Calculated properties

r2SCAN+D3(BJ) gives orthorhombic VMoSe3Te (space group Imm2) a V/N of 21.8 A^3/atom.
PET-OMat-S (machine-learned potential) predicts that orthorhombic MoCS (space group Cmc2_1) has a V/N of 11.8 A^3/atom.
GGA-PBEsol gives monoclinic In4Al2AsSb5 (space group C2) a V/N of 31.5 A^3/atom.
r²SCAN predicts that tetragonal BeZn3Te4 (space group I-42m) has a V/N of 27.0 A^3/atom.
GGA-PBEsol predicts that monoclinic Mg3Pd4Sb (space group C2/m) has a V/N of 16.1 A^3/atom.
r²SCAN predicts that monoclinic Ni5Ge (space group C2/m) has a V/N of 10.9 A^3/atom.
HSE predicts that Mg4Cd5HgTe10 (space group C222) has a V/N of 34.7 A^3/atom.
MACE-MPA-0 (machine-learned potential) gives alpha-cristobalite GeO2 (space group P41212) a V/N of 16.1 A^3/atom. As measured, GeO2 (P42/mnm) has a volume of 9.21 Å³/atom (diffraction).